DFT results

r2SCAN+rVV10 predicts that MgAl2Se4 (I-4) has a volume per atom of 25.1 A^3/atom.
HSE06+D3 predicts that CuCr2O4 (I41/amd) has a volume per atom of 9.8 A^3/atom. Experimentally, it has a volume of 10.10 Å³/atom (293 K, diffraction).
r²SCAN gives monoclinic YScSi2O7 (C2) a volume per atom of 12.2 A^3/atom.
r2SCAN+rVV10 gives cubic FeN (F-43m) a volume per atom of 10.8 A^3/atom. As measured, FeN (F-43m) has a volume of 9.99 Å³/atom (diffraction).
r²SCAN predicts that cubic BaSrMo2O6 (Fm-3m) has a volume per atom of 13.0 A^3/atom.
r²SCAN gives tetragonal La2Rh2Sn (P4/mbm) a volume per atom of 23.3 A^3/atom.
HSE06 predicts that orthorhombic MnTi2O5 (Cmcm) has a volume per atom of 11.7 A^3/atom.
r²SCAN gives tetragonal Th3Bi2N2 (I4/mmm) a volume per atom of 25.6 A^3/atom.